Calculations on RbBa3Zr4O12 (Im-3m) with r²SCAN (remark: the magnetic order is undecided) yield a site magnetic moment (max.) of 0.09 Bohr magnetons, a volume magnetization μ_0M of 0.04 T, a modulus of the electron spin polarization P(E_F) of 79 % and an energetic preference for ferromagnetism over the lowest-lying alternative ordering of 2 meV per magnetic atom.
Calculations on NiNbO₄ (P1̄) with r²SCAN yield a site magnetic moment (max.) of 0.85 Bohr magnetons, a volume magnetization μ_0M of 0.00 T and an energetic preference for ferromagnetism over the lowest-lying alternative ordering of -7 meV per magnetic atom.
Calculations on quaternary Heusler MnCoNiSn (F4̄3m) with r²SCAN yield a site magnetic moment (max.) of 3.79 Bohr magnetons, a volume magnetization μ_0M of 1.26 T, a modulus of the electron spin polarization P(E_F) of 40 % and an energetic preference for ferromagnetism over the lowest-lying alternative ordering of 103 meV per magnetic atom. As measured, it has a saturation moment per atom of 1.2 μB (5 K, magnetisation isotherm to 50 kOe).
With r²SCAN, we obtain for Mn4AlBi4 (I4/m) a site magnetic moment (max.) of 3.99 Bohr magnetons, a volume magnetization μ_0M of 0.83 T, a modulus of the electron spin polarization P(E_F) of 32 % and an energetic preference for ferromagnetism over the lowest-lying alternative ordering of 40 meV per magnetic atom.
With r²SCAN, we obtain for MnB₃ (R3̄m) a site magnetic moment (max.) of 2.75 Bohr magnetons, a volume magnetization μ_0M of 0.00 T, a modulus of the electron spin polarization P(E_F) of 0.00 % and an energetic preference for ferromagnetism over the lowest-lying alternative ordering of -39 meV per magnetic atom.
With r²SCAN, we obtain for CaRu₂O₆ (P3̄1m) a site magnetic moment (max.) of 1.43 Bohr magnetons, a volume magnetization μ_0M of 0.00 T and an energetic preference for ferromagnetism over the lowest-lying alternative ordering of -159 meV per magnetic atom.
Calculations on Cs3Al12O4N10 (P-42m) with r2SCAN+rVV10 yield a site magnetic moment (max.) of 0.14 Bohr magnetons, a volume magnetization μ_0M of 0.01 T and a modulus of the electron spin polarization P(E_F) of 13 %.
With r2SCAN+U+rVV10, we obtain for CaCu2O3 (Pmmn) a site magnetic moment (max.) of 0.60 Bohr magnetons, a volume magnetization μ_0M of 0.00 T and an energetic preference for ferromagnetism over the lowest-lying alternative ordering of -124.3 meV per magnetic atom. When it is measured, the ordered moment is 0.2 μB (for Cu).
Calculations on SrNi₂Zn₃ (P4/nmm) with r2SCAN+rVV10 yield a site magnetic moment (max.) of 0.06 Bohr magnetons, a volume magnetization μ_0M of 0.00 T, a modulus of the electron spin polarization P(E_F) of 0.00 % and an energetic preference for ferromagnetism over the lowest-lying alternative ordering of -25 meV per magnetic atom.
With r²SCAN, we obtain for Sc₂₃MoSe₂₄S₂₄ (P1) (remark: the magnetic order is undecided) a site magnetic moment (max.) of 1.91 Bohr magnetons, a volume magnetization μ_0M of 0.02 T and an energetic preference for ferromagnetism over the lowest-lying alternative ordering of 0.0 meV per magnetic atom.
Calculations on Cs₂Zr₉C₆Bi₂Te₂ (R3̄) with r²SCAN (remark: the magnetic order is undecided) yield a site magnetic moment (max.) of 0.06 Bohr magnetons, a volume magnetization μ_0M of 0.03 T and a modulus of the electron spin polarization P(E_F) of 19 %.
With r²SCAN, we obtain for MnAl₂O₅ (C2/c) a site magnetic moment (max.) of 2.49 Bohr magnetons, a volume magnetization μ_0M of 0.00 T and an energetic preference for ferromagnetism over the lowest-lying alternative ordering of -1 meV per magnetic atom.
Calculations on Mn₁₅O₁₆ (I4₁/amd) with r2SCAN+U yield a site magnetic moment (max.) of 4.24 Bohr magnetons, a volume magnetization μ_0M of 0.10 T and an energetic preference for ferromagnetism over the lowest-lying alternative ordering of -59 meV per magnetic atom.
Calculations on Zr₁₂Sn₂RuO₂₈(PO₄) (I4̄2m) with r²SCAN yield a site magnetic moment (max.) of 3.00 Bohr magnetons, a volume magnetization μ_0M of 0.00 T and an energetic preference for ferromagnetism over the lowest-lying alternative ordering of -3 meV per magnetic atom.
Calculations on V₆CrHg₂ (I4/mmm) with r²SCAN yield a site magnetic moment (max.) of 1.89 Bohr magnetons, a volume magnetization μ_0M of 0.01 T and a modulus of the electron spin polarization P(E_F) of 12 %.
With r2SCAN+U, we obtain for Ag₂Ni₃O₆ (C2/m) a site magnetic moment (max.) of 1.65 Bohr magnetons, a volume magnetization μ_0M of 0.00 T and an energetic preference for ferromagnetism over the lowest-lying alternative ordering of -11 meV per magnetic atom.